Calculated properties

According to PBE, BC8 Si (ε_biax = +2% in the (001) plane) has a volume of 19.0 Å³ per atom. In the lab, unstrained Si (Ia-3) shows a volume of 18.26 Å³/atom (diffraction).